DFT (PBEsol) predicts that CuPd2Pt (space group P4/mmm, #123) has a bulk modulus of 216 GPa.
HSE06 hybrid DFT gives Y4SbS3 (space group Cmmm, #65) a density of states within about 0.2 eV of the Fermi level of 0.331 states/eV per atom, a shear modulus (Hill average) of 52.14 GPa, a Young's modulus (Hill average) of 130.5 GPa, a Poisson's ratio (Hill average) of 0.251, a longitudinal speed of sound in a polycrystal of 5.510 km/s and a transverse speed of sound in a polycrystal of 3.176 km/s.
vdW-DF-C09 predicts that ZnPbBiSb (space group Cc) has a formation energy of 0.2 eV/atom.
DFT (PBEsol) predicts that ZnRu3V2 (space group P4/mmm, #123) has a lowest optical phonon at the zone centre (negative if imaginary) of 118.5 cm⁻¹.
r2SCAN meta-GGA gives HgLi2SiS3Se (space group Cm, #8) a volume of 21 Å³/atom.
MACE-MPA-0 (machine-learned potential) gives Ta4Ti2ZrHfGe4 (space group Amm2, #38) (remark: doubtful: the cell and its end members may not have kept one structure) an energy of mixing from HfTiTa2Ge2 and ZrTiTa2Ge2 in the I4mm structure of 0.535 meV/atom.
r2SCAN meta-GGA gives In2Y6Ga3Si (space group I4mm) a density of 5.829 g/cm³, a mean distance to the nearest neighbour of 3.112 Å, a lattice constant a of 4.835 Å, a lattice constant c of 24.38 Å and a mean distance from the In site to its 14 nearest neighbours of 3.454 Å.
PBEsol+DMFT gives NiMn2Cr (space group P4/mmm, #123) (uniaxial strain ∥ [100]: +1.5%) a largest lasting moment of a d shell in the paramagnet of 3.444 μB and a largest instantaneous moment of a d shell of 3.627 μB.
DFT (PBEsol) gives scheelite-type VScO4 (biaxially strained by -1.5% in the (001) plane) (remark: without LO-TO splitting) a highest zone-center phonon of 839 cm-1. In the lab, unstrained VScO4 (I41/a) shows a highest zone-centre phonon of 826.1 cm⁻¹ (powder, Raman).
SG4 predicts that AlB2 (space group P6/mmm) (+1.2% uniaxial strain along [11-20]) has a density of states within about 0.2 eV of the Fermi level of 0.123 states/eV per atom, an energy relative to the unstrained cell of 2.081 meV/atom and a uniaxial stress, positive in tension of 6.634 GPa.
r2SCAN meta-GGA predicts that TiSrO3 (space group P2_1/m, #11) (uniaxial strain ∥ [001]: -1.5%) has a lowest optical phonon at the zone centre (negative if imaginary) of 64.38 cm⁻¹, a mean electronic relative permittivity of 3.366 and a long-wavelength refractive index (mean over directions) of 1.835. Experiment gives unstrained TiSrO3 (Pm-3m) an electronic permittivity of 6.2 (square of refractive index) and a refractive index of 2.49 (average index).
DFT (PBEsol) gives LaAgW2O8 (space group I-4) a shear modulus (Hill average) of 21.46 GPa, a Young's modulus (Hill average) of 59.13 GPa, an elastic constant C11 of 123.9 GPa, an elastic constant C12 of 73.96 GPa, an elastic constant C13 of 56.17 GPa and an elastic constant C33 of 111.1 GPa.
DFT (PBEsol) predicts that Zn5HgS4Te2 (space group Cm, #8) has a shear modulus (Hill average) of 25.78 GPa, a Young's modulus (Hill average) of 68.03 GPa, a Poisson's ratio (Hill average) of 0.319, a longitudinal speed of sound in a polycrystal of 4.200 km/s and a transverse speed of sound in a polycrystal of 2.164 km/s.
GAM predicts that chalcopyrite CdGeAs2 (space group I-42d) (+3% uniaxial strain along [110]) has an energy relative to the unstrained cell of 4.462 meV/atom and a uniaxial stress, positive in tension of 1.763 GPa.
r2SCAN meta-GGA predicts that InAu3 (space group I4/mmm, #139) has a resistivity at 300 K of 12 μΩ cm.
BLYP gives Al5P3NSb (space group R3m, #160) a theoretical band gap of 0.0 eV.
DFT (PBEsol) predicts that CaO (space group P63/mmc) has a lowest optical phonon at the zone centre (negative if imaginary) of 181.4 cm⁻¹, a mean lattice thermal conductivity at 300 K of 15.86 W/(m K), a lattice thermal conductivity across the c axis at 300 K of 15.44 W/(m K), a lattice thermal conductivity along the c axis at 300 K of 16.71 W/(m K) and a mean lattice thermal conductivity at 300 K with a single isotope of each element of 16.28 W/(m K). In experiments on CaO (Fm-3m), the thermal conductivity is 14 W/(m K) (ceramic, pore-free), the thermal conductivity is 30 W/(m K) (300 K) and the thermal conductivity is 13.9 W/(m K) (ceramic, pore-free).
DFT (PBEsol) predicts that CsIn3Br4 (space group Cmmm) has a bulk modulus of 19 GPa.
r2SCAN meta-GGA predicts that SnFe6Ge (space group P4/mmm, #123) has a density of states within about 0.2 eV of the Fermi level of 0.393 states/eV per atom, a spin polarisation near the Fermi level of -9.86 % and a largest spin moment on one atom of 2.786 μB.
r2SCAN meta-GGA gives LuLa3S4TeSe (space group P1, #1) a highest zone-centre vibration of the computed cell of 304.8 cm⁻¹ and an energy of mixing from Lu4S4TeSe and La4S4TeSe in the C2/m structure of 22.66 meV/atom.
r2SCAN meta-GGA gives YCsTeSe (space group R3m, #160) a formation energy of -1.8 eV/atom.
r2SCAN meta-GGA predicts that Ni2SrSi2 (space group I4/mmm, #139) (biaxially strained by -3.6% in the (001) plane) has a lowest optical phonon at the zone centre (negative if imaginary) of 150.1 cm⁻¹.
PET-OMAD-S (machine-learned potential) gives Mg4Sr4Si3Ge (space group Pm, #6) a formation energy of -0.5 eV/atom.
r2SCAN meta-GGA gives AlIn2Ir3 (space group P4/mmm, #123) (biaxially strained by +3.6% in the (001) plane) a lowest optical phonon at the zone centre (negative if imaginary) of 65.58 cm⁻¹.